Computed values

Fe2P-type Pt2Ge (under uniaxial strain of +1.5% in the [1-100] direction) was studied in PBEsol, where its mean atomic volume equals 15.2 Å³ per atom.
LaYIn2O6 [P3m1] (external pressure of 6 GPa) was studied in CHGNet 0.3.0 (machine-learned potential), where its mean atomic volume equals 13.4 Å³ per atom.
KAgH2O2 [Pm] was studied in MACE-MPA-0 (machine-learned potential), where its mean atomic volume equals 15.4 Å³ per atom.
SrCeH6 [R-3m] was studied in MACE-MPA-0 (machine-learned potential), where its mean atomic volume equals 10.4 Å³ per atom.
Within PET-OMat-S (machine-learned potential), RuCo5 [C2/m] (-3% (100) biaxial strain) is found to have a mean atomic volume of 10.8 Å³ per atom.
B3NSb2 [P3m1] was studied in PET-OMAD-S (machine-learned potential), where its mean atomic volume equals 14.1 Å³ per atom.
Within LDA, 3R-WS2 [R3m] is found to have a mean atomic volume of 16.9 Å³ per atom. In the lab, WS2 (R3m) shows a volume of 17.74 Å³/atom (diffraction).
ScInAlN3 [Cm] (-3.6% (001) biaxial strain) was studied in PET-MAD-S 1.6+D3(BJ) (machine-learned potential), where its mean atomic volume equals 10.7 Å³ per atom.
Within SevenNet-l3i5 (machine-learned potential), MnCoNi2 [F-43m] is found to have a mean atomic volume of 11.0 Å³ per atom.
Within PBEsol, Pt3PdZn4 [Pmm2] (+2.25% (001) biaxial strain) is found to have a mean atomic volume of 14.3 Å³ per atom.
Hf2TiMoO8 [Cm] was studied in CHGNet 0.3.0 (machine-learned potential), where its mean atomic volume equals 14.0 Å³ per atom.
Within CHGNet 0.3.0 (machine-learned potential), In5GaAl2N8 [Cm] (-1.2% biaxial strain in the (001) plane) is found to have a mean atomic volume of 13.8 Å³ per atom.